Calculated properties

Crystal & Space group & Case & Method & Remark & Result & experiment \\
\hline
2H-AlCuO$_2$ & - & temperature: 300, grain: 20 & Boltzmann equation in r2SCAN+U & - & directionally averaged κ$_L$ at 300 K (BTE, r2SCAN+U) 63.83 W/m·K; smallest principal value of the lattice thermal conductivity tensor at 300 K from the Boltzmann transport equation with r²SCAN+U 55.01 W/m·K; ratio of κ$_{ph}$ along the most conductive direction to that along the least conductive (300 K, Boltzmann equation, r²SCAN+U) 1.48; mean relative phonon linewidth at 300 K (BTE, r2SCAN+U) 1.56 %; wave-like tunneling fraction of the lattice thermal conductivity at 300 K from the Boltzmann transport equation with r2SCAN+U 0.40 %; r2SCAN+U direction-averaged lattice thermal conductivity κ$_L$ for 20 nm grains at 300 K 16.5 W/m·K & AlCuO2 (delafossite, R-3m): thermal conductivity 3.5 W/(m K) (298 K, bulk material) \\
Ca2BeH2F4 & I-42m & (102) surface & r2SCAN+rVV10 & - & E$_{vac}$ − E$_{VBM}$ 5.7 eV & - \\
Ba$_2$O$_5$W & No. 29 & - & r2SCAN & - & high-frequency dielectric constant 3.61; frequency of the lowest-lying optic mode at the zone centre 8 cm-1; highest zone-centre phonon wavenumber with the longitudinal-optical (LO) correction 926 cm-1; mean infrared-active phonon frequency 16 cm-1 & - \\
FeMn$_2$O$_3$ & No. 119 & - & r2SCAN+U & - & shear modulus G 25 GPa; Young's modulus 70 GPa & - \\
LaBi2Te4I & P3m1 & (0001) surface & r2SCAN+rVV10 & - & γ$_{surf}$ 0.1 J m-2 & - \\
Ga$_2$GeN$_4$Zn & No. 121 & temperature: 300, grain: 20 & r2SCAN & - & κ$_{ph}$ ∥ c (300 K, BTE, r2SCAN) 91.90 W/m·K & - \\
Pb$_4$SrTe$_5$ & No. 139 & - & AMSET (on HSE06's bands) & - & photodiode electron mobility μ$_n$ 455.8 cm² V⁻¹ s⁻¹; hole mobility in the photodiode 149.7 cm² V⁻¹ s⁻¹ & - \\
Cu$_3$K$_2$Se$_3$(1 0 2) surface & No. 12 & - & r2SCAN+rVV10 & - & γ$_{surf}$ 0.4 J m-2 & - \\
CsO$_6$SbTe & No. 74 & temperature: 300, bands: hse06, carriers: electrons, doping: 19 & derived from HSE06 and from r2SCAN's bands fitted to HSE06's (with spin-orbit coupling) & - & theoretical E$_g$^SOC 2.62 eV & - \\
AlBe$_2$LiS$_4$ & No. 82 & - & r2SCAN & - & theoretical band-gap energy 3.6 eV & - \\
GeO$_6$Re$_2$ & No. 162 & - & r2SCANh & - & volume per atom 10 Å3/atom & - \\
GaN$_2$Y$_3$ & No. 194 & - & r2SCAN & - & theoretical band-gap energy 0.0 eV & - \\
ScAl3N4 & Pmn21 & - & r2SCAN & - & maximum electromechanical coupling coefficient k_t² 12.8 %; maximum longitudinal piezoelectric strain coefficient 11.9 pC/N; maximum longitudinal piezoelectric stress coefficient 2.04 C m⁻²; max. clamped-film piezoelectric constant e31,f 1.68 C m⁻²; maximum longitudinal piezoelectric voltage coefficient 87.8 mV m/N; maximum piezoelectric energy-harvesting FOM (e$_{31}$,f)²/(ε_0ε_r) 23.5 GPa & - \\
Cs3MnBr5 & I4/mcm & - & r2SCAN+U+rVV10 & the magnetic order is undecided & net magnetic moment μ 0.6 Bohr magnetons per atom & - \\
CaO$_5$Sn$_2$ & No. 63 & - & Boltzmann equation in r2SCAN & - & fractional contribution of intermode tunnelling to κ$_{ph}$ at T = 300 K from the phonon Boltzmann equation in r2SCAN 8.45 %; anisotropy factor κ$_{lat}$(max)/κ$_{lat}$(min) at T = 300 K from the BTE with the r2SCAN meta-GGA 1.26; lowest principal lattice thermal conductivity at 300 K from the phonon Boltzmann equation with r2SCAN force constants 4.08 W/m·K; mean fractional phonon linewidth ⟨Γ/ω⟩ at T = 300 K from r²SCAN 3.3 %; Tr(κ$_L$)/3 at 300 K from DFT (r2SCAN) and the Boltzmann transport equation 4.53 W/m·K & - \\
M'-type DyO$_4$Ta & - & - & r2SCAN & - & density 9.24 g/cc; energy relative to the most stable decomposition products -71 meV per atom & - \\
Hf15SiO32 & I-42m & - & r2SCAN & - & density 10.01 g/cc; energy relative to the most stable decomposition products 60 meV per atom; E$_{coh}$ per atom 7.68 eV atom⁻¹ & - \\
L21 GaRu$_2$Ta & - & - & r2SCAN & - & theoretical band-gap energy 0.0 eV & - \\
As$_4$Th$_3$ & No. 220 & - & HSE06 & - & theoretical E$_g$ (direct) 0.74 eV; theoretical E$_g$^SOC 0.45 eV & band gap 0.43 eV (experimental value quoted from the Gmelin handbook), band gap 0.39 eV (experimental value quoted from Schoenes et al.) \\
wolframite-type GaNbO$_4$ & - & - & Meep, on r2SCAN with the gap of HSE06 & - & ER of the wire-grid polarizer (WGP) at 193 nm 35.6 dB; wire-grid polarizer transmittance at 193 nm 22 % & - \\
Ag$_2$F$_7$NO(1 1 -2) surface & No. 5 & - & r2SCAN+rVV10 & - & γ$_{surf}$ 0.2 J m-2 & - \\
O$_3$SnZr & No. 148 & - & HSE06+D3 & - & net magnetic moment μ 0.0 Bohr magnetons per atom & - \\
CdInSbTe & No. 160 & - & r2SCAN & - & density 5.61 g/cc; energy relative to the most stable decomposition products 18 meV per atom & - \\
Cu2SiO4 & P42/mcm & - & r2SCAN+U & - & density 4.70 g/cc; energy relative to the most stable decomposition products 101 meV per atom & - \\